Calculated properties

## CuAuRh<sub>2</sub>Sc<sub>4</sub>(10-10) surface in R-3m, 6.6 Å film
HSE06 results
work function: 3.39 eV

## BiIn<sub>6</sub>Ni<sub>4</sub>Sb in Amm2
HSE06 results
remark: doubtful: it includes the strain energy of another functional's geometry
mixing enthalpy with respect to Fmm2 Ni<sub>2</sub>In<sub>3</sub>Bi and Fmm2 Ni<sub>2</sub>In<sub>3</sub>Sb: -2.446 meV per atom

## Mg2Si in P-62m
r2SCAN results
cell volume per atom: 19.5 Å3/atom
expt.: Mg2Si (Fm-3m): volume 21.34 Å³/atom (diffraction)

## NiNaAsO<sub>4</sub> in R-3, substitutional molybdenum impurity at the arsenic site, 1 in 6
HISS results
calculated highest occupied to lowest unoccupied eigenvalue gap: 2.962 eV
net spin magnetisation per cell: 11 Bohr magnetons
maximum site-projected spin moment: 1.775 Bohr magnetons

## AlAgO<sub>2</sub>, (100)-cut slab, about 11 Å thick, with Na for the outermost Ag
PBEsol results
ionisation energy: 4.94 eV

## ZnAg<sub>5</sub>Sb in P4/mmm, substitutional nickel impurity at the zinc site, 1 in 4
r2SCAN results
cell parameter a: 4.027 Å
c-axis lattice parameter: 8.233 Å
mean dopant–neighbour distance over the 12 closest atoms: 2.825 Å
change in cell volume per atom: -0.808 %

## Ti<sub>4</sub>C(10-11) surface in R-3m, 10.3 Å film
MS1 results
work function: 3.08 eV

## AlGa<sub>3</sub>Se<sub>4</sub> in P6<sub>3</sub>mc, neutral selenium vacancy defect (site 4 of 4), 48-atom cell
r2SCAN+D3(BJ)-ATM results
calculated widest band gap in the vicinity of the Fermi level: 0.686 eV
calculated highest occupied to lowest unoccupied eigenvalue gap: 0.686 eV

## Nb<sub>2</sub>CuO<sub>6</sub> in P-1
MACE-MPA-0 (machine-learned potential) results
remark: not the ground state
B<sub>0</sub>: 94 GPa

## Zn<sub>4</sub>Rh<sub>2</sub>GeSi in P-6m2, substitutional platinum impurity at the rhodium site (next to 3 Ge and 8 Zn), 1 in 8
TM results
remark: doubtful: it includes the strain energy of another functional's geometry
energy of substitution: 0.10 eV

## Al<sub>4</sub>GaIn<sub>2</sub>P<sub>7</sub> in Cm
r2SCAN results
cell parameter a: 17.21 Å
b-axis length: 3.952 Å
c-axis lattice parameter: 9.694 Å

## Y<sub>6</sub>BSe<sub>3</sub>S<sub>2</sub> in C2/m
HSE06 results
mean density of states in a window of roughly ±0.4 eV centred on E<sub>F</sub>: 0.299 states/eV per atom

## RuCoP<sub>2</sub> in P2<sub>1</sub>/m, neutral phosphorus antisite on the ruthenium site, 32-atom cell
r2SCAN results
maximum host-atom displacement: 0.281 Å

## Cu<sub>3</sub>SbS<sub>4</sub> in Pmn2<sub>1</sub>, substitutional indium impurity at the copper site (site 2 of 2), 1 in 12
SOGGA results
remark: doubtful: the average over energy may be far from the value at the Fermi level itself, and can even change the other way
mean density of states in a window of roughly ±0.4 eV centred on E<sub>F</sub>: 0.332 states/eV per atom

## ZnVO3 in P-1
r2SCAN+rVV10 results
remark: doubtful
harmonic average of the effective mass of holes over crystal directions: 5.468 m₀

## Cu3PSe4 in Pmn21, Zr substituting for Cu (site 1 of 2), 1 in 12
HSE06 results
calculated highest occupied to lowest unoccupied eigenvalue gap: 0.000 eV

## GaIn<sub>4</sub>P<sub>4</sub>Sb(1 0 0) surface in Imm2, 8.4 Å film
HSE06 results
calculated E<sub>g</sub> (direct): 1.231 eV

## Zn<sub>4</sub>ScLa<sub>3</sub> in P4/mmm, neutral zinc vacancy defect (5-fold site), 32-atom cell, from the pure elements
r2SCAN results
formation energy E<sub>f</sub>: 1.34 eV

## TeAsI in P2<sub>1</sub>/m, neutral arsenic antisite on the iodine site, 24-atom cell
HSE06+D3(BJ) results
calculated widest band gap in the vicinity of the Fermi level: 1.438 eV
calculated highest occupied to lowest unoccupied eigenvalue gap: 0.000 eV

## CdMg<sub>2</sub>CaTe<sub>3</sub>Se in Immm
r2SCAN results
heat of formation: -1.12 eV per atom

## GaMgAs(1 0 0) surface in C2, 7.4 Å film
HSE12s results
calculated band-gap energy: 0.54 eV

## Co<sub>3</sub>MoSi<sub>5</sub>(11-20) surface in P3m1, 7.5 Å film
MGGAC results
mean density of states in a window of roughly ±0.2 eV centred on E<sub>F</sub>: 0.428 states/eV per atom

## Rb<sub>3</sub>O<sub>4</sub>F in I4/mmm
SevenNet-l3i5 (machine-learned potential) results
B<sub>0</sub>: 19 GPa

## SnCdO<sub>2</sub>(1 1 0) surface in P2<sub>1</sub>/m, 8.3 Å film
PBEsol results
ionisation energy: 4.92 eV

## Au2Ag7 in P-31m
HISS results
mean density of states in a window of roughly ±0.4 eV centred on E<sub>F</sub>: 0.208 states/eV per atom

## FeY<sub>6</sub>Sb<sub>2</sub> in P-62m
HSE12s results
remark: doubtful: the cells may be in different spin or electronic states, so their differences needn't come from the stated change
mean density of states in a window of roughly ±0.4 eV centred on E<sub>F</sub>: 0.755 states/eV per atom
spin polarization near the Fermi level: -17.61 %
maximum site-projected spin moment: 3.326 Bohr magnetons

## SnW<sub>2</sub>TaS<sub>8</sub> in Imm2, neutral fluorine at an interstitial site, 24-atom cell, from the pure elements
PET-MAD-S 1.6 (machine-learned potential) results
remark: doubtful: it includes the strain energy of another functional's geometry
formation energy E<sub>f</sub>: -0.93 eV

## MnO<sub>2</sub>(0 0 1) surface in Fd-3m, 8.0 Å film
r2SCAN+rVV10 results
remark: not the ground state
maximum site-projected spin moment: 2.669 Bohr magnetons

## Ni<sub>2</sub>Pt<sub>2</sub>Co in R3m
EAM (force field) results
cell volume per atom: 12.7 Å3/atom

## PdP<sub>3</sub> in Im-3, substitutional selenium impurity at the phosphorus site, 1 in 24
PBEsol results
energy of substitution: 0.80 eV

## Ir<sub>5</sub>TiMg<sub>2</sub>B<sub>2</sub> in P4/mbm, substitutional zirconium impurity at the titanium site, 1 in 4
PBEsol results
energy of substitution: 0.82 eV

## NiMgSi<sub>3</sub> in I4mm, neutral silicon vacancy defect (5-fold site), 25-atom cell
r2SCAN-L results
mean density of states in a window of roughly ±0.4 eV centred on E<sub>F</sub>: 0.361 states/eV per atom